SrAu2SiS4 [I222]; DFT-PBEsol; hole mass (harmonic mean over directions) 0.406 m_e
rubidium fluoride (RbF) [R3m]; DFT-r2SCAN; volume 22.3 Å³ per atom; vs experiment: RbF (Fm-3m): volume = 22.43 Å³/atom (diffraction)
CuCo2Al3 [I4/mmm], +6.75% shear strain between [100] and [001]; DFT-HSE06; density of states within about 0.4 eV of the Fermi level 0.307 states/eV per atom; energy relative to the unstrained cell 22.61 meV/atom; shear stress 9.178 GPa
LiLuPtGe [F-43m]; DFT-HSE06; volume 16.6 Å³ per atom
Fe9Al2In [P-3m1]; PET-OMat-S (machine-learned potential); formation energy -0.06 eV per atom
NaTaO3 [Fd-3m]; DFT-r2SCAN; volume 14.1 Å³ per atom; vs experiment: NaTaO3 (Pnma): volume = 12.54 Å³/atom (diffraction)
ZrCr4Co [P4/mmm]; SevenNet-l3i5 (machine-learned potential); formation energy 0.07 eV per atom
ScAuAg [I4mm]; DFT-PBEsol; formation energy -0.63 eV per atom
ScCoZn [Imma], -2% biaxial strain in the (100) plane; SevenNet-0 (machine-learned potential); energy relative to the unstrained cell 5.410 meV/atom; mean in-plane stress, positive in tension -2.898 GPa
RbKS5 [Cm]; DFT-HSE06; calculated band gap 2.34 eV
Ti3GaC [Pm-3m], +1.5% biaxial strain in the (001) plane; DFT-r2SCAN; density 5.127 g/cm³; mean distance to the nearest neighbour 2.255 Å; shortest distance from Ti to its first shell of neighbours 2.061 Å; longest distance from Ti to its first shell of neighbours 2.104 Å; strain normal to the (001) plane -0.602 %
SrO2 [Pnma], -1.6% biaxial strain in the (001) plane; DFT-HSE06; calculated band gap 4.33 eV
LiVNO [Pmmn]; DFT-PBEsol; bulk modulus 175 GPa
Sr3CaS4 [P4/mmm]; DFT (LDA) (remark: doubtful); electron effective mass 0.38 electron masses
VCo [Pm-3m], +3% uniaxial strain along [111], other dimensions held; DFT-PBEsol; density of states within about 0.2 eV of the Fermi level 1.067 states/eV per atom; mean Fermi velocity 2.541 10⁵ m/s; spin polarisation near the Fermi level 69.34 %; largest spin moment on one atom 1.211 μB; magnetocrystalline anisotropy (positive for an easy axis) 0.002 meV/atom; magnetocrystalline anisotropy per volume (positive for an easy axis) 0.026 MJ/m³
NaNCO [R3m], at 8 GPa; GW (G0W0 from PBE); calculated band gap 7.81 eV